Calculated properties

Crystal  Symmetry  Case  Functional  Remark  Result  observed
HfGeAs2  P21/m  -  r²SCAN+rVV10  -  calculated band gap 0.00 eV  -
Nb₂SeS₂  P2₁/c  -  optB88-vdW  -  density 5.75 g/cm³; states at Fermi level 0.14 per eV per atom  -
CaMn₂Co₅  R3̄m  -  r2SCAN meta-GGA  -  formation energy 0.04 eV/atom  -
Lu2ZrO5  C2/c  -  r2SCAN meta-GGA  -  volume 13.7 Å³/atom  -
TaPd₂Se₄  Pnma  -  r²SCAN+rVV10  -  density 8.04 g/cm³; energy above competing phases 30 meV/atom; cohesive energy 4.64 eV/atom; states at Fermi level 0.11 per eV per atom  -
SrCa₂LaNiFeNb₂O₁₂  Cc  (1 1 2) surface plane  r2SCAN meta-GGA  -  surface energy 1.18 J/m2  -
MnZn  P4/mmm  no spin  r2SCAN meta-GGA  -  density 8.41 g/cm³; cohesive energy 1.84 eV/atom; states at Fermi level 1.613 per eV per atom  -
PdGa₄O₈  C2/m  -  r2SCAN meta-GGA  -  volume 11.2 Å³/atom  -
Y₂Zr₅O₁₀N₂  P1̄  -  r2SCAN meta-GGA  -  bulk modulus 186 GPa  -
Ru2OBr2Cl4  C2/m  -  r²SCAN+rVV10  -  calculated band gap 0.12 eV  -
Pd₆Bi  R3̄m  -  r2SCAN meta-GGA  -  density 12.38 g/cm³; cohesive energy 3.97 eV/atom; states at Fermi level 0.499 per eV per atom  -
MgCr₂Si₂  I4/mmm  -  r2SCAN meta-GGA  -  volume 16.0 Å³/atom  -
CuHf2O5  P-1  -  r2SCAN meta-GGA  -  net magnetic moment 0.00 μB/atom  -
ScPtZn₂  P4/mmm  -  r2SCAN meta-GGA  -  bulk modulus 121 GPa  -
Ca₃Fe₂B₄C₄AsP  Aea2  -  GGA-PBEsol  the magnetic order is undecided  largest atomic moment 0.45 μB; magnetisation 0.00 T; size of the spin polarisation at Fermi level 0.00 %; lead of parallel spins over the best other order -4 meV per magnetic atom  -
(H₃O)Fe(AsF₆)₂F  Pnma  -  r²SCAN+U+rVV10  -  volume 11.4 Å³/atom  -
Ca₃RuO₅  P1̄  -  r2SCAN meta-GGA  -  volume 13.0 Å³/atom  -
ZrNbMoS5  Cm  -  r²SCAN+rVV10  -  formation energy -1.38 eV/atom  -
Zn₃InAlN₄  Pc  -  r2SCAN meta-GGA  -  density 5.98 g/cm³; energy above competing phases 52 meV/atom; cohesive energy 3.63 eV/atom  -
MgPo (magnesium polonide)  F4̄3m  (2 1 1) surface plane  r²SCAN+rVV10  -  surface energy 0.51 J/m2  -
GeSiO₄  P2/c  -  r2SCAN meta-GGA  -  density 5.45 g/cm³; energy above competing phases 124 meV/atom; cohesive energy 5.61 eV/atom  -
BaIn₂Se₄  Pnma  -  r2SCAN meta-GGA  -  net magnetic moment 0.00 μB/atom  -
ZrSeF2  P2/m  -  r²SCAN+rVV10  -  volume 17.2 Å³/atom  -
YZn₄Ge₂  P4/nbm  -  r2SCAN meta-GGA  -  net magnetic moment 0.00 μB/atom  -
WBi₃  Pnma  -  r²SCAN+rVV10  -  calculated band gap 0.00 eV  -
CuZr₂N₃  R3m  -  r2SCAN meta-GGA  -  volume 14.4 Å³/atom  -
Sc12Ni5In  Immm  -  derived from VASP (r²SCAN) and from the RPA on formation and cohesion (on r²SCAN's orbitals)  -  excess of the RPA's formation energy over the functional's 0.01 eV per atom  -
SrMo₂O₅  P1̄  -  r2SCAN meta-GGA  -  formation energy -2.46 eV/atom  -
Zr₃Mo₂Co₂Si₂  Pnma  -  r2SCAN meta-GGA  -  calculated band gap 0.00 eV  -
Fe₂AlB₂ MAB phase  -  -  GGA-PBEsol  -  volume 8.9 Å³/atom  volume 9.28 Å³/atom (diffraction)
Na₄ZnNiO₃  P4/mmm  -  r2SCAN meta-GGA  -  volume 15.0 Å³/atom  -
BiS  P-3m1  -  optB86b-vdW  -  net magnetic moment 0.00 μB/atom  -